Computed values

1. orthorhombic ZnBeTe2 [Pmn21]: r2SCAN volume per atom 25.6 A^3/atom
2. orthorhombic copper sulfate [Pnma]: r2SCAN+U+rVV10 volume per atom 11.1 A^3/atom [experiment: volume 11.30 Å³/atom (diffraction)]
3. tetragonal Sr23CdSi8O40 [P4]: r2SCAN volume per atom 14.6 A^3/atom
4. Mg3Ga4Al2Te12 [P1]: r2SCAN volume per atom 34.8 A^3/atom
5. ThSi [I41/amd]: r2SCAN+rVV10 volume per atom 24.3 A^3/atom [experiment: ThSi (Pnma): volume 24.08 Å³/atom (diffraction)]
6. monoclinic Ge2Si5H2 [Cm]: r2SCAN+D4 volume per atom 20.6 A^3/atom
7. orthorhombic Cs5C6 [C2221]: r2SCAN+rVV10 volume per atom 43.8 A^3/atom
8. rhombohedral Bi26ThSe19S3 [R3]: vdW-DF-cx volume per atom 29.6 A^3/atom
9. P-phase sodium niobate [Pbcm]: HSE06+D3 volume per atom 11.4 A^3/atom [experiment: volume 11.88 Å³/atom (diffraction)]
10. orthorhombic niobium ditelluride [Cmc21]: optB86b-vdW volume per atom 26.5 A^3/atom [experiment: NbTe2 (C2/m): volume 26.20 Å³/atom (diffraction)]
11. Hf2N2Te [P-3m1]: r2SCAN+rVV10 volume per atom 16.2 A^3/atom
12. cubic Cu3Sn [Pm-3m]: r2SCAN volume per atom 14.0 A^3/atom [experiment: Cu3Sn (Cmcm): volume 14.29 Å³/atom (293 K, diffraction)]
13. TlPo2 [Pnnm]: r2SCAN+rVV10 volume per atom 38.4 A^3/atom
14. monoclinic ordered Hf0.25Ti0.75O2 [P2/c]: HSE06 volume per atom 10.7 A^3/atom
15. tetragonal WSb2O6 [P42/mnm]: r2SCAN volume per atom 15.0 A^3/atom [experiment: WSb2O6 (P-1): volume 14.04 Å³/atom (295 K, diffraction)]
16. Sc15InHfSi15O56 [C2]: r2SCAN volume per atom 9.3 A^3/atom
17. BaCaSn2 [Pmmn]: r2SCAN volume per atom 35.0 A^3/atom
18. Ag15CuBe8Ge8O32 [C2]: HSE06 volume per atom 11.8 A^3/atom
19. In4N3F3 [I213]: HSE06 volume per atom 14.0 A^3/atom
20. monoclinic ordered W4Cd0.5Zn0.5 [C2/m]: r2SCAN volume per atom 16.2 A^3/atom
21. monoclinic BaBeSiO2F4 [P21/m]: r2SCAN volume per atom 14.3 A^3/atom
22. Y4Te4I [I4/m]: r2SCAN volume per atom 32.0 A^3/atom
23. monoclinic Sc5Ta2N8 [C2/m]: r2SCAN volume per atom 11.8 A^3/atom
24. TiMn2Co4Sb3 [P3m1]: r2SCAN volume per atom 15.2 A^3/atom
25. monoclinic TiTa5Re10N24 [C2/m]: r2SCAN volume per atom 11.0 A^3/atom
26. monoclinic NaCu6Rh9O18 [C2/m]: r2SCAN volume per atom 12.1 A^3/atom
27. monoclinic yttrium cobaltite [P21/m]: r2SCAN+U volume per atom 11.4 A^3/atom
28. tetragonal ZnGa2Se2S2 [P-42m]: r2SCAN+rVV10 volume per atom 22.0 A^3/atom
29. orthorhombic HgCd2Se2S [Cmc21]: r2SCAN+rVV10 volume per atom 27.4 A^3/atom
30. tetragonal Sr2MgSb2 [P42/mcm]: r2SCAN+rVV10 volume per atom 33.2 A^3/atom
31. rhombohedral BeAlPTe [R3m]: HSE06+D3 volume per atom 20.6 A^3/atom
32. Ni5O2(OH)4F2 [P2/m]: r2SCAN+U volume per atom 8.6 A^3/atom